First-principles data

We ran MACE-MPA-0 (machine-learned potential) on a neutral Na vacancy in rhombohedral sodium strontium tantalum oxide (NaSr3TaO6) (R-3c) (44-atom cell, from the pure elements) and found that its formation energy E_f is 0.9 eV.
We ran hybrid DFT (HSE06) on a neutral Ta vacancy in hexagonal tantalum nickel silicide (TaNiSi) (P-62m) (27-atom cell, from the pure elements) (remark: doubtful: it includes the strain energy of another functional's geometry) and found that its formation energy E_f is 1.7 eV.
When the (110) face of tetragonal Sc5As4Se (I4/m) (12.1 Å film) is calculated with hybrid DFT (HSE06) (remark: doubtful: it includes the strain energy of another functional's geometry), the E_surf is 1.2 J m⁻².
When substitutional As on the Si site (6-fold site) in trigonal titanium tantalum silicide (TiTaSi) (P31m) (1 in 9) is calculated with optB86b-vdW (remark: doubtful: the average over energy may be far from the value at the Fermi level itself, and can even change the other way), the DOS near EF (about ±0.4 eV) is 0.828 states/eV per atom.
When substitutional Cd on the Ag site (next to 10 Ag) in tetragonal ScAg5 intermetallic (P4/mmm) (1 in 20) is calculated with DFT-PBEsol, the substitution energy is -0.3 eV.
We ran PBEsol+DMFT on substitutional Ga on the Al site (site 2 of 3) in rhombohedral Pt2NiAl3 intermetallic (R3m) (16.7% Ga) and found that its largest lasting magnetic moment of any d shell in the paramagnetic regime is 0.153 μB and its instantaneous d-shell moment (maximum over sites) is 1.036 μB.
We ran optB88-vdW on Ti3Si5C8 (R3m) and found that its formation energy is -0.2 eV/atom.
We ran HSE12 on a (100) film of LaIrSn3 (about 10 Å thick (on the ordered crystal's own axes), with Cd for the outermost Sn) and found that its DOS near EF (about ±0.2 eV) is 0.315 states/eV per atom.
When the (010) surface of Y3Cu4Zn2 (C2/m) (8.5 Å film) is calculated with HSEsol, the computed Eg is 0.0 eV.
When cubic Mg4SeO3 (Pm-3m) is calculated with hybrid DFT (HSE06), the D_calc is 3.732 g/cc, the mean nearest-neighbour distance is 2.319 Å, the cell length a is 4.638 Å, the mean interatomic distance between oxygen and its 6 nearest neighbouring atoms is 2.319 Å and the mean interatomic distance between selenium and its 6 nearest neighbouring atoms is 2.319 Å.
We ran r²SCAN+SOC on the (110) surface of Pt4PdCu4 (I4/mmm) (11.3 Å film) and found that its DOS near EF (about ±0.2 eV) is 0.745 states/eV per atom.
When neutral antisite Co on the Nb sublattice in cubic NbCo2Cu intermetallic (Fm-3m) (32-atom cell, from the pure elements) is calculated with DFT (r2SCAN) (remark: doubtful), the formation energy E_f is 0.4 eV.
When neutral H in an interstitial position in tetragonal LaFeIn5 intermetallic (P4/mmm) (28-atom cell) is calculated with DFT-PBEsol (remark: not the ground state; doubtful), the largest displacement of a host atom is 0.114 Å.
We ran r²SCAN+D3(BJ) on rhombohedral magnesium telluride (MgTe) (R-3m) and found that its computed max. energy gap near EF is 2.528 eV and its computed E_gap (HOMO-LUMO) is 2.528 eV. When MgTe (F-43m) is measured, the band gap is 3.5 eV (quoted in the Experimental column of Table 1).
We ran hybrid DFT (HSE06) on the (010) face of orthorhombic tungsten monophosphide (9.7 Å film) (remark: doubtful: it includes the strain energy of another functional's geometry) and found that its E_surf is 2.3 J m⁻².
We ran r²SCAN+D3(BJ)+SOC on the (010) face of monoclinic barium tungsten nitride (BaWN3) (C2/m) (5.8 Å film) and found that its ionization energy is 2.6 eV.